According to BLYP+D3(BJ), a sheet of AlSe (space group P63mc) (4 layers) has a cleaving energy of 0.6 J m-2. At the LDA level, the (10-10) surface of Mg3Ir2RhGa3 (space group P-62m) (6.3 Å film) shows an average DOS within approximately ±0.2 eV of the Fermi level of 0.391 states/eV per atom. According to r2SCAN, the point defect Ag(Zn) in defect chalcopyrite zinc gallium selenide (1/5 substitution) has a lattice parameter a of 5.610 Å, a c-axis length of 10.86 Å, an average distance from the dopant site to its 4 nearest neighbors of 2.596 Å and a per-atom volume change ΔV/V0 of 0.855 %. Experimentally, Fe3Sn (P63/mmc) has an ordered moment of 2.27 μB (single crystal, for Fe, 2 K, SQUID saturation magnetisation per Fe). According to PBEsol, D019 Fe3Sn (space group P63/mmc) has an average DOS within approximately ±0.4 eV of the Fermi level of 0.763 states/eV per atom, a spin polarization near the Fermi level of -24.53 % and a largest single-site spin moment (m_max) of 2.239 μB.